Computed values

Calculations on orthorhombic zirconium germanate [Cmmm] with mBEEF yield a formation energy of -2.70 eV/atom. Calculations on W4STe7 [P3m1] with rVV10 yield a formation energy of -0.06 eV/atom. With MS0, we obtain for tetragonal lanthanum gold germanide LaAu₂Ge₂ [I4/mmm] a formation energy of -0.75 eV/atom. With DFT-HSE06, we obtain for trigonal Ru-Ir-Ni compound Ru₃IrNi₂ [P3m1] a formation energy of 0.14 eV/atom. With r²SCAN+D3(BJ)-ATM, we obtain for monoclinic La₂SeSO₆Cl₂ [Pm] a formation energy of -2.31 eV/atom. With DFT-HSE06, we obtain for orthorhombic La-Cu-Zn compound La₂Cu₂Zn [Immm] (remark: doubtful: it includes the strain energy of another functional's geometry) a formation energy of -0.21 eV/atom. With DFT-r2SCAN, we obtain for MnCoTe [F-43m] a formation energy of -0.17 eV/atom. Calculations on In2AlGaN3Sb [Cm] with DFT-r2SCAN yield a formation energy of -0.17 eV/atom. Calculations on YAlGe [P-62m] with DFT-r2SCAN yield a formation energy of -0.63 eV/atom. With DFT-PBEsol, we obtain for orthorhombic ordered Ta₀.₅Nb₀.₅VN₂ [Pmm2] a formation energy of -1.31 eV/atom. With DFT-HSE06, we obtain for cubic titanium(IV) sulfide (remark: doubtful: it includes the strain energy of another functional's geometry) a formation energy of -1.42 eV/atom. When TiS2 (P-3m1) is measured, the formation enthalpy is -407 kJ/mol, or -1.406 eV/atom (powder, thermochemical tables of Kubaschewski et al.). With DFT-HSE06, we obtain for cubic tantalum iridium germanide TaIrGe [F4̄3m] a formation energy of -0.81 eV/atom. Calculations on rhombohedral rubidium iridium sulfide RbIrS₂ [R3̄m] with optB88-vdW yield a formation energy of -0.88 eV/atom. With MACE-MPA-0 (machine-learned potential), we obtain for Sc2SiSe [R-3m] a formation energy of -1.18 eV/atom. With DFT-PBEsol, we obtain for monoclinic Ca₆Se₃Te₂S [C2/m] a formation energy of -1.92 eV/atom. With DFT (LDA), we obtain for rhombohedral cesium lead antimonide CsPbSb [R3m] (remark: doubtful: it includes the strain energy of another functional's geometry) a formation energy of -0.31 eV/atom. Calculations on hexagonal ordered ScTe₀.₅Se₀.₅ [P6̄m2] with DFT-PBEsol yield a formation energy of -1.43 eV/atom. Calculations on monoclinic Mn-Fe-Co-Ni compound MnFeCo₂Ni₆ [Pm] with SevenNet-l3i5 (machine-learned potential) yield a formation energy of 0.04 eV/atom. With DFT-PBEsol, we obtain for orthorhombic Ca-Bi compound Ca₂Bi₃ [Immm] a formation energy of -0.66 eV/atom. With r²SCAN+rVV10, we obtain for tetragonal Cr-Pt-Pd compound CrPt₂Pd [P4/mmm] a formation energy of -0.27 eV/atom. Calculations on tetragonal ordered PbS₀.₅Se₀.₂₅Te₀.₂₅ [P4mm] with DFT (LDA) (remark: doubtful: it includes the strain energy of another functional's geometry) yield a formation energy of -0.46 eV/atom. With DFT (LDA), we obtain for tetragonal Ta-Ru-Al compound Ta₄Ru₃Al [P4/mmm] a formation energy of -0.23 eV/atom. With optB86b-vdW, we obtain for SnWO5 [Cm] (remark: doubtful: it includes the strain energy of another functional's geometry) a formation energy of -1.94 eV/atom. Calculations on Cs2AuH5 [I4mm] with MS2 yield a formation energy of -0.17 eV/atom.